Within optB88-vdW, NbPt$_4$SSe$_9$ (#156) is found to have a density of states within about 0.4 eV of the Fermi level of 0.267 states/eV per atom.
zinc-blende cadmium selenide (#216) was studied in Stillinger-Weber (force field), where its volume equals 27.7 Å³ per atom. Experiment gives CdSe (P63mc) a volume of 28.05 Å³/atom (diffraction).
Mo$_3$W$_3$Si$_2$ (#155) was studied in LAK, where its density of states within about 0.2 eV of the Fermi level equals 0.421 states/eV per atom.
Ti$_3$VC$_2$P$_2$ (#164) was studied in PET-MAD-S 1.6 (machine-learned potential), where its formation energy equals -1.10 eV per atom.
Within DFT (PBEsol), MgPbSSe (#187) (+0.8% biaxial strain in the (0001) plane) is found to have a volume of 23.2 Å³ per atom.
Within DFT (r2SCAN), Sc$_6$InBAl$_4$N$_{12}$ (#8) is found to have a formation energy of -1.46 eV per atom.
Within Hartree-Fock, Cs$_4$Pd$_2$Te$_3$Se (#6) is found to have a calculated band gap of 6.93 eV.
Within PET-OMAD-S (machine-learned potential), Ti$_3$TaNb$_2$GeSi$_2$ (#38) is found to have a volume of 15.7 Å³ per atom.
CBrN (#59) was studied in HLE17, where its electron effective mass equals 1.08 electron masses.
K2CP2 (C2/m) was studied in MACE-MPA-0 (machine-learned potential) (remark: without LO-TO splitting), where its highest zone-center phonon equals 1119 cm⁻¹.
Within DFT (r2SCAN), Hg$_3$Zn$_5$S$_5$Se$_3$ (#156) (+1% biaxial strain in the (0001) plane, other dimensions held) is found to have a mean distance to the nearest neighbour of 2.430 Å, a shortest distance from Zn to its first shell of neighbours of 2.330 Å and a longest distance from Zn to its first shell of neighbours of 2.475 Å.
MnFe5CoGe (P2/m) (+1% biaxial strain in the (100) plane) was studied in DFT (PBEsol) (remark: doubtful: the average over energy may be far from the value at the Fermi level itself, and can even change the other way), where its density of states within about 0.4 eV of the Fermi level equals 1.011 states/eV per atom.
Nb$_2$WReS$_8$ (#25) (Pmm2 order with 0% unlike pairs) was studied in hybrid DFT (HSE06), where its calculated band gap equals 0.00 eV.
Within DFT (PBEsol), Fe$_2$PtNi$_9$ (#123) is found to have a formation energy of -0.07 eV per atom.
Within SevenNet-0 (machine-learned potential), Ti$_2$IrSi$_2$ (#127) is found to have a shear modulus (Hill average) of 45.41 GPa, a Young's modulus (Hill average) of 124.3 GPa, an elastic constant C11 of 252.8 GPa, an elastic constant C12 of 171.1 GPa, an elastic constant C13 of 133.7 GPa and an elastic constant C33 of 146.5 GPa.
Within HISS, CaCoF$_6$ (#166) (on the lattice of BaCoF6) is found to have a magnetic moment of 0.62 μB per atom.
Within PET-MAD-S 1.6 (machine-learned potential), Al$_3$VO$_7$ (#160) is found to have a lowest optical phonon at the zone centre (negative if imaginary) of -54.65 cm⁻¹.
In$_2$Si$_5$ (#166) was studied in PET-OMAD-S (machine-learned potential), where its volume equals 18.9 Å³ per atom.
Within DFT (r2SCAN), KMnBiCl$_6$ (#149) is found to have a magnetic moment of 0.56 μB per atom.
Within DFT (r2SCAN), Co2NiIn3 (P4/mmm) is found to have a density of states within about 0.4 eV of the Fermi level of 0.571 states/eV per atom, a spin polarisation near the Fermi level of -29.51 % and a largest spin moment on one atom of 1.028 μB.
hafnium triselenide (#11) was studied in r2SCAN+D3(BJ), where its volume equals 23.4 Å³ per atom.
Zn$_6$MnO$_8$ (#225) was studied in DFT (LDA), where its largest spin moment on one atom equals 2.709 μB.
TaCo$_3$B$_2$ (#191) was studied in PET-OMat-S (machine-learned potential) (remark: without LO-TO splitting), where its highest zone-center phonon equals 747 cm⁻¹.
Within DFT (r2SCAN), L21 NbCo$_2$Al (-1% uniaxial strain along [001]) is found to have a magnetic moment of 0.50 μB per atom. Experimentally, unstrained NbCo2Al (L2_1, Fm-3m) has a saturation moment per atom of 0.338 μB.
zinc-blende gallium nitride (#216) (+1.6% uniaxial strain along [110], other dimensions held) was studied in hybrid DFT (HSE06), where its calculated smallest direct gap equals 2.897 eV, its hole mass (harmonic mean over directions) equals 0.425 m_e, its energy relative to the unstrained cell equals 3.323 meV/atom and its uniaxial stress, positive in tension equals 5.917 GPa. Measurements on unstrained GaN (hexagonal, P63mc) find a hole mass of 0.6 m_e (298 K). Measurements on unstrained GaN (zincblende, F-43m) find a band gap of 3.3 eV (0 K).
Within r2SCAN+D3(BJ), strontium zinc oxide (#166) (+1% biaxial strain in the (10-10) plane) is found to have a calculated smallest direct gap of 3.309 eV. When SrZnO2 (Pnma) is measured, the band gap is 3.95 eV (nanostructure, optical absorption edge).
Within MACE-MPA-0 (machine-learned potential), vanadium dioxide(R) (-1.5% uniaxial strain along [110]) is found to have an energy relative to the unstrained cell of 2.178 meV/atom and a uniaxial stress, positive in tension of -4.550 GPa.
YScAl$_2$N$_4$ (#119) was studied in r2SCANh, where its calculated band gap equals 2.11 eV.
BaMg2AgSi (I4mm) was studied in PBEsol+D3(BJ) (remark: doubtful: it includes the strain energy of another functional's geometry), where its formation energy equals -0.31 eV per atom.
Within DFT (PBEsol), Li$_2$MgCdSb$_2$ (#115) (on the lattice of Li2MgCdBi2) is found to have a bulk modulus of 29 GPa.
CdHgZn$_2$Te$_4$ (#6) was studied in PBEsol+D3(BJ), where its electron effective mass equals 0.04 electron masses.
Ca$_2$MgS$_3$ (#164) was studied in MN15-L, where its electron effective mass equals 0.43 electron masses.